Ag₂Al₃CuW₂ (space group P4mm, no. 99) was studied in EAM (force field), where its elastic constant C44 equals 53.86 GPa, its Poisson's ratio (Hill average) equals 0.370, its longitudinal speed of sound in a polycrystal equals 4.299 km/s, its transverse speed of sound in a polycrystal equals 1.952 km/s and its elastic Debye temperature equals 258.3 K.

In experiments on HgTe (F-43m), the Poisson's ratio is 0.344 (isotropic average of measured elastic constants) and the longitudinal speed of sound is 2.76 km/s (298 K). In experiments on HgTe (zinc blende, F-43m), the Debye temperature is 142 K (from elastic constants). Within DFT-PBEsol, wurtzite HgTe (space group P63mc) is found to have an elastic constant C44 of 11.45 GPa, a Poisson's ratio (Hill average) of 0.351, a longitudinal speed of sound in a polycrystal of 2.756 km/s, a transverse speed of sound in a polycrystal of 1.319 km/s and an elastic Debye temperature of 135.5 K.

As₂Fe₃HfTi (space group R3m, no. 160) (superlattice with 1/1 periodicity) was studied in MACE-MPA-0+D3(BJ) (machine-learned potential), where its elastic constant C44 equals 88.99 GPa, its highest zone-centre vibration of the computed cell equals 283.7 cm⁻¹, its Poisson's ratio (Hill average) equals 0.335, its longitudinal speed of sound in a polycrystal equals 5.916 km/s, its transverse speed of sound in a polycrystal equals 2.945 km/s and its elastic Debye temperature equals 415.8 K.

CuGa₂HfNi₃Ti (space group P3m1, no. 156) (superlattice with 1/1 periodicity) was studied in PET-OMat-S (machine-learned potential), where its elastic constant C44 equals 51.85 GPa, its highest zone-centre vibration of the computed cell equals 252.9 cm⁻¹, its Poisson's ratio (Hill average) equals 0.323, its longitudinal speed of sound in a polycrystal equals 5.031 km/s, its transverse speed of sound in a polycrystal equals 2.575 km/s and its elastic Debye temperature equals 355.6 K.

Li₂RbSe₂Tl (space group P4mm, no. 99) was studied in MACE-MPA-0 (machine-learned potential), where its elastic constant C44 equals 1.40 GPa, its highest zone-centre vibration of the computed cell equals 351.3 cm⁻¹ and its Poisson's ratio (Hill average) equals 0.369.

Cd₅Se₂Te₄Zn (space group P3m1, no. 156) was studied in Stillinger-Weber (force field), where its elastic constant C44 equals 21.56 GPa, its highest zone-centre vibration of the computed cell equals 287.0 cm⁻¹, its Poisson's ratio (Hill average) equals 0.291, its longitudinal speed of sound in a polycrystal equals 3.706 km/s, its transverse speed of sound in a polycrystal equals 2.011 km/s and its elastic Debye temperature equals 213.0 K.

Within MACE-MPA-0 (machine-learned potential), TaMoC2 (space group P-6m2) (1 + 1 superlattice) is found to have an elastic constant C44 of 65.80 GPa, a Poisson's ratio (Hill average) of 0.358, a longitudinal speed of sound in a polycrystal of 6.700 km/s, a transverse speed of sound in a polycrystal of 3.147 km/s and an elastic Debye temperature of 474.9 K.

When CuInS2 (I-42d) is measured, the Debye temperature is 264 K (bulk). CuAu-ordered CuInS₂ (space group P-4m2, no. 115) was studied in PET-MAD-S 1.6 (machine-learned potential), where its elastic constant C44 equals 33.46 GPa, its Poisson's ratio (Hill average) equals 0.350, its longitudinal speed of sound in a polycrystal equals 4.644 km/s, its transverse speed of sound in a polycrystal equals 2.230 km/s and its elastic Debye temperature equals 269.7 K.

Within SevenNet-0 (machine-learned potential), Co2InS2 (space group I4/mmm) is found to have an elastic constant C44 of 12.75 GPa, a highest zone-centre vibration of the computed cell of 323.3 cm⁻¹, a Poisson's ratio (Hill average) of 0.352, a longitudinal speed of sound in a polycrystal of 3.395 km/s, a transverse speed of sound in a polycrystal of 1.621 km/s and an elastic Debye temperature of 207.7 K.

CsRhS2 (space group R-3m) was studied in PET-OMat-S (machine-learned potential), where its elastic constant C44 equals 29.02 GPa, its Poisson's ratio (Hill average) equals 0.276, its longitudinal speed of sound in a polycrystal equals 4.319 km/s, its transverse speed of sound in a polycrystal equals 2.404 km/s and its elastic Debye temperature equals 281.1 K.

GeNb₅RuSi (space group P-4m2, no. 115) (superlattice with 2/2 periodicity) was studied in MACE-MPA-0 (machine-learned potential), where its elastic constant C44 equals 60.96 GPa, its Poisson's ratio (Hill average) equals 0.329, its longitudinal speed of sound in a polycrystal equals 6.042 km/s, its transverse speed of sound in a polycrystal equals 3.053 km/s and its elastic Debye temperature equals 401.7 K.

Within SevenNet-0+D3(BJ) (machine-learned potential), AsBr₂MoPW (space group P3m1, no. 156) (superlattice with 1/1 periodicity) (remark: doubtful: it relaxed to a cell whose proportions differ from the given one's by over 8%) is found to have an elastic constant C44 of 4.04 GPa, a highest zone-centre vibration of the computed cell of 468.2 cm⁻¹ and a Poisson's ratio (Hill average) of 0.379.

Within PET-MAD-S 1.6 (machine-learned potential), CGaTa₂ (space group R3m, no. 160) is found to have an elastic constant C44 of 116.2 GPa, a Poisson's ratio (Hill average) of 0.258, a longitudinal speed of sound in a polycrystal of 4.806 km/s, a transverse speed of sound in a polycrystal of 2.746 km/s and an elastic Debye temperature of 376.1 K.

CNZr₆ (space group P312, no. 149) was studied in PET-OMAD-S (machine-learned potential), where its elastic constant C44 equals 60.65 GPa, its highest zone-centre vibration of the computed cell equals 557.2 cm⁻¹, its Poisson's ratio (Hill average) equals 0.292, its longitudinal speed of sound in a polycrystal equals 5.500 km/s, its transverse speed of sound in a polycrystal equals 2.981 km/s and its elastic Debye temperature equals 378.8 K.

Within PET-OMat-S (machine-learned potential), C₂GaGeMn₂Zr₂ (space group P-6m2, no. 187) (superlattice with 1/1 periodicity) is found to have an elastic constant C44 of 89.28 GPa, a highest zone-centre vibration of the computed cell of 589.5 cm⁻¹, a Poisson's ratio (Hill average) of 0.266, a longitudinal speed of sound in a polycrystal of 5.846 km/s, a transverse speed of sound in a polycrystal of 3.303 km/s and an elastic Debye temperature of 455.0 K.

Within PET-OMAD-S (machine-learned potential), Ta4Nb2Mo3W3 (space group R-3m) (1 + 1 superlattice) is found to have an elastic constant C44 of 63.45 GPa, a Poisson's ratio (Hill average) of 0.356, a longitudinal speed of sound in a polycrystal of 4.754 km/s, a transverse speed of sound in a polycrystal of 2.247 km/s and an elastic Debye temperature of 292.1 K.

AlNi₂Sn₂ (space group P-3m1, no. 164) was studied in PET-OMat-S (machine-learned potential), where its elastic constant C44 equals 20.95 GPa, its highest zone-centre vibration of the computed cell equals 259.7 cm⁻¹, its Poisson's ratio (Hill average) equals 0.361, its longitudinal speed of sound in a polycrystal equals 4.042 km/s, its transverse speed of sound in a polycrystal equals 1.886 km/s and its elastic Debye temperature equals 245.1 K.

Within MACE-MPA-0 (machine-learned potential), GeO₄Zr (space group I4₁/amd, no. 141) is found to have an elastic constant C44 of 79.39 GPa, a Poisson's ratio (Hill average) of 0.321, a longitudinal speed of sound in a polycrystal of 7.503 km/s, a transverse speed of sound in a polycrystal of 3.854 km/s and an elastic Debye temperature of 558.0 K.

Pb₂PtYb (space group P4/mmm, no. 123) was studied in MACE-MPA-0 (machine-learned potential), where its elastic constant C44 equals 13.88 GPa, its highest zone-centre vibration of the computed cell equals 107.1 cm⁻¹, its Poisson's ratio (Hill average) equals 0.380, its longitudinal speed of sound in a polycrystal equals 2.369 km/s, its transverse speed of sound in a polycrystal equals 1.044 km/s and its elastic Debye temperature equals 120.8 K.

Within PET-MAD-S 1.6 (machine-learned potential), BaCa₂Cd₂Zn₂ (space group R-3m, no. 166) is found to have an elastic constant C44 of 14.37 GPa, a highest zone-centre vibration of the computed cell of 167.0 cm⁻¹, a Poisson's ratio (Hill average) of 0.320, a longitudinal speed of sound in a polycrystal of 3.148 km/s, a transverse speed of sound in a polycrystal of 1.618 km/s and an elastic Debye temperature of 173.2 K.

Within PET-OMat-S (machine-learned potential), Au₈Ba₃Pt (space group R-3m, no. 166) is found to have an elastic constant C44 of 16.09 GPa, a highest zone-centre vibration of the computed cell of 143.1 cm⁻¹, a Poisson's ratio (Hill average) of 0.433, a longitudinal speed of sound in a polycrystal of 2.607 km/s, a transverse speed of sound in a polycrystal of 0.898 km/s and an elastic Debye temperature of 105.9 K.

BaCsSb (space group P6₃/mmc, no. 194) was studied in DFT-HSE06, where its elastic constant C44 equals 18.54 GPa, its Poisson's ratio (Hill average) equals 0.219, its longitudinal speed of sound in a polycrystal equals 2.871 km/s, its transverse speed of sound in a polycrystal equals 1.722 km/s and its elastic Debye temperature equals 162.6 K.

Within MACE-MPA-0 (machine-learned potential), PdCuIn2Bi (space group P3m1) is found to have an elastic constant C44 of 12.93 GPa, a highest zone-centre vibration of the computed cell of 139.6 cm⁻¹, a Poisson's ratio (Hill average) of 0.405, a longitudinal speed of sound in a polycrystal of 2.984 km/s, a transverse speed of sound in a polycrystal of 1.190 km/s and an elastic Debye temperature of 143.2 K.

Ga₂GeTe (space group R-3m, no. 166) was studied in PET-OMat-S (machine-learned potential), where its elastic constant C44 equals 26.44 GPa, its highest zone-centre vibration of the computed cell equals 138.8 cm⁻¹, its Poisson's ratio (Hill average) equals 0.336, its longitudinal speed of sound in a polycrystal equals 3.610 km/s, its transverse speed of sound in a polycrystal equals 1.794 km/s and its elastic Debye temperature equals 212.2 K.

RbCsKCu3P2 (space group R-3m) (2 + 2 superlattice) was studied in PET-OMat-S+D3(BJ) (machine-learned potential), where its elastic constant C44 equals 11.54 GPa, its Poisson's ratio (Hill average) equals 0.349, its longitudinal speed of sound in a polycrystal equals 3.026 km/s, its transverse speed of sound in a polycrystal equals 1.457 km/s and its elastic Debye temperature equals 166.9 K.

NaLiPbGeBr3Cl3 (space group R3) (1 + 1 superlattice) was studied in PET-OMat-S (machine-learned potential), where its elastic constant C44 equals 6.38 GPa, its highest zone-centre vibration of the computed cell equals 235.6 cm⁻¹, its Poisson's ratio (Hill average) equals 0.223, its longitudinal speed of sound in a polycrystal equals 2.123 km/s, its transverse speed of sound in a polycrystal equals 1.267 km/s and its elastic Debye temperature equals 135.1 K.

Co₂P₂Ti (space group P-3m1, no. 164) was studied in SevenNet-l3i5 (machine-learned potential), where its elastic constant C44 equals 68.88 GPa, its Poisson's ratio (Hill average) equals 0.385, its longitudinal speed of sound in a polycrystal equals 6.597 km/s, its transverse speed of sound in a polycrystal equals 2.854 km/s and its elastic Debye temperature equals 406.3 K.

Cu₃Ni₃Ta₂ (space group P-6m2, no. 187) was studied in MACE-MPA-0 (machine-learned potential), where its elastic constant C44 equals 55.41 GPa, its highest zone-centre vibration of the computed cell equals 217.0 cm⁻¹, its Poisson's ratio (Hill average) equals 0.345, its longitudinal speed of sound in a polycrystal equals 4.612 km/s, its transverse speed of sound in a polycrystal equals 2.243 km/s and its elastic Debye temperature equals 320.3 K.

Within PET-OMat-S (machine-learned potential), Co₃Ga₄Mn (space group P4/mmm, no. 123) is found to have an elastic constant C44 of 92.40 GPa, a Poisson's ratio (Hill average) of 0.308, a longitudinal speed of sound in a polycrystal of 5.228 km/s, a transverse speed of sound in a polycrystal of 2.752 km/s and an elastic Debye temperature of 396.3 K.

HfTe₄V (space group P-3m1, no. 164) (superlattice with 2/2 periodicity) was studied in r²SCAN+D3(BJ), where its elastic constant C44 equals 9.18 GPa and its largest spin moment on one atom equals 1.770 μB.

Within PET-OMat-S (machine-learned potential), Co₂Ir₃Pt (space group P3m1, no. 156) is found to have an elastic constant C44 of 71.51 GPa, a highest zone-centre vibration of the computed cell of 280.3 cm⁻¹, a Poisson's ratio (Hill average) of 0.319, a longitudinal speed of sound in a polycrystal of 4.755 km/s, a transverse speed of sound in a polycrystal of 2.452 km/s and an elastic Debye temperature of 341.2 K.

As measured, CSi (3-layer polytype, F-43m) has a Debye temperature of 1110 K (calorimetric, T→0 limit from published cryogenic heat capacities). As measured, CSi (phase not stated) has a Knoop hardness of 24.32 GPa (single crystal), a longitudinal speed of sound of 13.06 km/s (approximate) and a transverse speed of sound of 7.54 km/s (ceramic, armour-grade tile, density 3.152 g/cm3, ultrasonic). As measured, CSi (α, P63mc) has a Poisson's ratio of 0.14. 2H-CSi (space group P6₃mc, no. 186) was studied in GFN1-xTB (tight binding), where its elastic constant C44 equals 107.4 GPa, its Poisson's ratio (Hill average) equals 0.231, its Vickers hardness (empirical estimate) equals 20.07 GPa, its longitudinal speed of sound in a polycrystal equals 11.37 km/s, its transverse speed of sound in a polycrystal equals 6.721 km/s and its elastic Debye temperature equals 987.4 K.